Calculated properties

[PBE] Ba2LaSbO6 in R-3, +2% biaxial strain in the (0001) plane, other dimensions held (remark: without LO-TO splitting): ω_max(Γ) = 634 cm⁻¹
[SevenNet-l3i5 (machine-learned potential)] potassium trifluorostannate(II) (KSnF3) in Pm-3m (remark: without LO-TO splitting): ω_max(Γ) = 154 cm⁻¹
[MACE-MPA-0 (machine-learned potential)] NbTiO4 in P4/mmm (remark: without LO-TO splitting): ω_max(Γ) = 556 cm⁻¹
[PBEsol] ordered SnSe0.5Te0.5 in R-3m (remark: without LO-TO splitting): ω_max(Γ) = 128 cm⁻¹
[PBEsol] rutile (titanium dioxide), +2% uniaxial strain along [001], other dimensions held (remark: without LO-TO splitting): ω_max(Γ) = 774 cm⁻¹ [measured: unstrained TiO2 (rutile, P42/mnm): highest zone-centre phonon = 826 cm⁻¹ (Raman-active B2g mode)]
[PET-OMAD-S (machine-learned potential)] Re2MoO9 in Cmmm (remark: without LO-TO splitting): ω_max(Γ) = 857 cm⁻¹
[Tersoff (force field)] 4H-SiC in P63mc (remark: without LO-TO splitting): ω_max(Γ) = 990 cm⁻¹ [measured: SiC (3-layer polytype, F-43m): highest zone-centre phonon = 795 cm⁻¹ (Raman)]
[LDA] boron nitride (BN), two-dimensional crystal (remark: without LO-TO splitting): ω_max(Γ) = 1389 cm⁻¹
[MACE-MPA-0 (machine-learned potential)] SnGeSi4 in P3m1, -0.75% uniaxial strain along [1-100] (remark: without LO-TO splitting): ω_max(Γ) = 399 cm⁻¹
[PET-OMat-S (machine-learned potential)] YMnGa in P4/nmm (remark: without LO-TO splitting): ω_max(Γ) = 218 cm⁻¹
[optB88-vdW] ordered W0.5Mo0.5Te2 in P-6m2 (remark: without LO-TO splitting): ω_max(Γ) = 272 cm⁻¹
[r2SCAN] Al2NP in R3m (remark: without LO-TO splitting): ω_max(Γ) = 658 cm⁻¹
[PET-OMat-S (machine-learned potential)] manganese bismuth (MnBi) in P63/mmc (remark: without LO-TO splitting): ω_max(Γ) = 197 cm⁻¹
[MACE-MPA-0 (machine-learned potential)] ordered Cd0.2Mg0.8S in R3m (remark: without LO-TO splitting): ω_max(Γ) = 393 cm⁻¹
[optB86b-vdW] InGaAl2N4 in P-42m, at 7.5 GPa (remark: without LO-TO splitting): ω_max(Γ) = 696 cm⁻¹
[LDA] IrCuAl2 in Cmmm (remark: without LO-TO splitting): ω_max(Γ) = 416 cm⁻¹
[MACE-MPA-0 (machine-learned potential)] Ba2CaTa3O9 in P4/mmm (remark: without LO-TO splitting): ω_max(Γ) = 639 cm⁻¹
[r2SCAN] Ga3Te4 in Fd-3m (remark: without LO-TO splitting): ω_max(Γ) = 182 cm⁻¹
[PET-OMAD-S (machine-learned potential)] ordered AlP0.5Sb0.5 in R3m, -2.4% biaxial strain in the (11-20) plane, other dimensions held (remark: without LO-TO splitting): ω_max(Γ) = 438 cm⁻¹
[PBEsol] lithium calcium aluminum fluoride (LiCaAlF6) in P312 (remark: without LO-TO splitting): ω_max(Γ) = 578 cm⁻¹
[PBEsol] Na2MgSn in P63/mmc, +2% uniaxial strain along [0001], other dimensions held (remark: without LO-TO splitting): ω_max(Γ) = 198 cm⁻¹
[RPBE] ordered Sn0.5Si0.5O2 in Cmmm, +2.4% biaxial strain in the (010) plane, other dimensions held (remark: without LO-TO splitting): ω_max(Γ) = 739 cm⁻¹
[SevenNet-0 (machine-learned potential)] tin disulfide (SnS2) in Fd-3m (remark: without LO-TO splitting): ω_max(Γ) = 289 cm⁻¹ [measured: SnS2 (P-3m1): highest zone-centre phonon = 339 cm⁻¹ (single crystal, room-temperature far-infrared reflectivity)]
[PET-OMat-S (machine-learned potential)] Cs2InSbBrCl5 in I4mm (remark: without LO-TO splitting): ω_max(Γ) = 228 cm⁻¹
[MACE-MPA-0 (machine-learned potential)] AuAlSSe in Pmn21 (remark: without LO-TO splitting): ω_max(Γ) = 360 cm⁻¹
[r2SCAN] FePI in Pmn21, on the lattice of FeAsI (remark: without LO-TO splitting): ω_max(Γ) = 359 cm⁻¹
[MACE-MPA-0 (machine-learned potential)] AlCoNi in P3m1 (remark: without LO-TO splitting): ω_max(Γ) = 332 cm⁻¹
[MACE-MPA-0 (machine-learned potential)] Sn2Si3C4Ge in R3m (remark: without LO-TO splitting): ω_max(Γ) = 782 cm⁻¹
[PBE] Zr3Se in P6322 (remark: without LO-TO splitting): ω_max(Γ) = 302 cm⁻¹
[SevenNet-0 (machine-learned potential)] LaSnRuTiO6 in F-43m (remark: without LO-TO splitting): ω_max(Γ) = 738 cm⁻¹
[GFN1-xTB (tight binding)] gallium arsenide (GaAs) in P63/mmc (remark: doubtful: it relaxed to a cell whose proportions differ from the given one's by over 8%; without LO-TO splitting): ω_max(Γ) = 284 cm⁻¹ [measured: GaAs (F-43m): highest zone-centre phonon = 268.2 cm⁻¹ (far-infrared ellipsometry)]
[PBEsol] Bi2Te2Se, sheet, +2.4% biaxial strain in its plane (remark: without LO-TO splitting): ω_max(Γ) = 151 cm⁻¹